Calculated properties

TlFe(CO3)2 in R-3; r²SCAN; volume per atom: 12.9 Å³/atom
RhO2H in Pnnm; r²SCAN; volume per atom: 8.2 Å³/atom
CaSiF₆ in R-3; HSE06; volume per atom: 15.1 Å³/atom
Ca₂Hf₅O₁₂ in P-1; PBE; volume per atom: 12.8 Å³/atom
D022 TaNi₃ in I4/mmm; r²SCAN; volume per atom: 12.0 Å³/atom; vs experimental value: volume 12.26 Å³/atom (diffraction)
Rb₂AgHgF₆ in I4/m; r²SCAN; volume per atom: 17.8 Å³/atom
GdAg₃ in Pm-3m; r²SCAN; volume per atom: 21.3 Å³/atom
vaterite CaCO₃ (Ama2 model); r²SCAN; volume per atom: 12.2 Å³/atom; vs experimental value: volume 12.51 Å³/atom (293 K, diffraction)
CaO in P6₃/mmc; r²SCAN; volume per atom: 16.4 Å³/atom; vs experimental value: CaO (Fm-3m): volume 13.95 Å³/atom (298 K, diffraction)
Li2(OH)Cl in P4mm; r2SCAN+rVV10; volume per atom: 11.2 Å³/atom
Na₄Fe₂O₅ in P-1; r²SCAN; volume per atom: 14.2 Å³/atom; vs experimental value: Na4Fe2O5 (P21/c): volume 13.62 Å³/atom (diffraction)
Cs₃LuAl₂O₆ in Fdd2; HSE06; volume per atom: 18.8 Å³/atom
Y₄Mg₂Se₃S₅ in R3m; r²SCAN; volume per atom: 25.9 Å³/atom
CoZnGa3 in R-3m; r²SCAN; volume per atom: 16.6 Å³/atom
La₂Ag₂O₅ in Pbam; r²SCAN; volume per atom: 14.1 Å³/atom
BaPbTe₂ in R-3m; r2SCAN+rVV10; volume per atom: 38.6 Å³/atom
Mg(BrO₃)₂ in P-3; r²SCAN; volume per atom: 14.2 Å³/atom
NaInSi₂O₆ in C2/c; PBE; volume per atom: 12.1 Å³/atom; vs experimental value: volume 11.59 Å³/atom (diffraction)
FeIr₃ in P6₃/mmc; r²SCAN; volume per atom: 13.8 Å³/atom
NaPd₄P₂ in P4₂/mnm; PBEsol; volume per atom: 15.4 Å³/atom
ZnB₂S₄ in I-4; r2SCANh; volume per atom: 15.7 Å³/atom
KBiFeOsO₆ in R3; r²SCAN; volume per atom: 12.6 Å³/atom
Zr₂TeBr₆ in C2/m; r²SCAN; volume per atom: 34.9 Å³/atom
TiTa₂Ir₅ in P4/mmm; PBE; volume per atom: 15.4 Å³/atom
KNiBO₃ in P2₁3; r2SCAN+U; volume per atom: 13.1 Å³/atom
Zn₂GaPN₄ in I-42m; r²SCAN; volume per atom: 10.6 Å³/atom
La₂Rh₁₇ in R-3m; r²SCAN; volume per atom: 16.0 Å³/atom
TlFeF₆ in R-3; PBE0; volume per atom: 15.4 Å³/atom
CeCo₂As₂ in I4/mmm; r²SCAN; volume per atom: 16.6 Å³/atom
yellow TlI; PBE; volume per atom: 42.5 Å³/atom; vs experimental value: volume 38.86 Å³/atom (diffraction)
Na₄SeS in P4/mmm; r²SCAN; volume per atom: 24.5 Å³/atom
MoP₄ in C2/c; r²SCAN; volume per atom: 16.3 Å³/atom